L10 FePt (space group P4/mmm), on the lattice of RuPt by r2SCAN+rVV10 -> density of states within about 0.2 eV of the Fermi level 0.589 states/eV per atom, mean Fermi velocity 5.775 10⁵ m/s, spin polarisation near the Fermi level -49.47 %, largest spin moment on one atom 3.290 μB [experimental value: FePt (P4/mmm): ordered moment = 2.8 μB (for Fe, by neutron diffraction, on a bulk sample)]
YHfRuIr (space group I4/mmm) by WC -> density of states within about 0.4 eV of the Fermi level 0.417 states/eV per atom
isoferroplatinum (FePt₃), (001) plane strained biaxially by +1.6% by r2SCAN meta-GGA (remark: not the ground state; without LO-TO splitting) -> top optical phonon 186 cm⁻¹
CaSnO3 (space group R-3), +2% biaxial strain in the (0001) plane, other dimensions held by DFT (PBEsol) -> static permittivity 12.1 [experimental value: unstrained CaSnO3 (perovskite, Pnma): static permittivity = 14 (ceramic, 293 K, at 1 MHz)]
tetragonal PtRu (space group No. 123), +6.75% shear, axes [100] and [001] by HSE06 hybrid DFT (remark: without LO-TO splitting) -> top optical phonon 230 cm⁻¹
monoclinic CdI₆Mg₂ (space group No. 12) by vdW-DF3-opt1 -> computed band gap 2.39 eV
TiTa3C2P2 (space group P3m1) by HSE06 hybrid DFT -> lowest optical phonon at the zone centre (negative if imaginary) 102.3 cm⁻¹
rhombohedral NiPt (space group No. 166), with the lattice vectors of CuNi by HSE06 hybrid DFT (remark: without LO-TO splitting) -> top optical phonon 291 cm⁻¹